Computed values

formula & symmetry & system & functional & result & experiment \\
\hline
Na$_{8}$ZnMn$_{2}$O$_{3}$F$_{8}$ & Cm & - & r2SCAN+U & shear modulus of elasticity 41 GPa; Young's modulus 100 GPa & - \\
MnCo$_{2}$As$_{2}$ & P2$_{1}$/m & - & r2SCAN+rVV10 & ΔH$_{f}$ -0.16 eV/atom & - \\
CoMnTiO$_{4}$ & Imma & - & r2SCAN+U & magnetization M 0.29 μB/atom & - \\
MnRuO$_{4}$ & I4$_{1}$md & - & HSE & HSE06 mean altermagnetic band splitting 0.145 eV & - \\
HfVFe & Imma & - & r2SCAN+rVV10 & density ρ 10.47 g/cm³; atomisation energy per atom 5.69 eV/atom; density of states at the Fermi level 0.591 per eV per atom & - \\
YFe$_{10}$Ge$_{2}$ & I4/mmm & - & r²SCAN & ΔH$_{f}$ -0.14 eV/atom & - \\
CeVO4 & C2/m & - & HSE & calculated energy band gap 1.83 eV & CeVO4 (I41/amd): band gap 1.8 eV (powder, diffuse reflectance) \\
PbBeF$_{6}$ & P$\bar{1}$ & - & r²SCAN & bulk elastic modulus 38 GPa & - \\
LaPtNbO$_{6}$ & P2$_{1}$/c & - & r²SCAN & magnetization M 0.00 μB/atom & - \\
FeAlB & Pmma & - & r²SCAN & mean atomic volume 9.7 Å³ per atom & - \\
GaSnF$_{7}$ & P$\bar{1}$ & - & r2SCAN+U+rVV10 & magnetization M 0.00 μB/atom & - \\
ZrMnSi & Pnma & double counting: fixed, kelvin: 600 & PBEsol+DMFT at 600 K with a fixed double counting, paramagnetic & E$_{g}$ (DMFT, paramagnetic) 0.0 eV; maximum persistent local magnetic moment along one axis in the paramagnetic state (DMFT) 2.30 μ_B; largest equal-time local moment ⟨m_z²⟩^(1/2) from dynamical mean-field theory (DMFT) 2.88 μ_B & - \\
NiHfSe$_{4}$ & P2/m & - & r2SCAN+rVV10 & density ρ 7.01 g/cm³; atomisation energy per atom 4.54 eV/atom; density of states at the Fermi level 0.314 per eV per atom & - \\
KScO$_{2}$ & R$\bar{3}$m & - & r²SCAN & bulk elastic modulus 109 GPa & - \\
ScSn$_{3}$Bi$_{5}$ & P3m1 & - & r2SCAN+rVV10 & ΔH$_{f}$ -0.16 eV/atom & - \\
Pb$_{3}$O$_{2}$ & R$\bar{3}$m & - & r2SCAN+rVV10 & magnetization M 0.00 μB/atom & - \\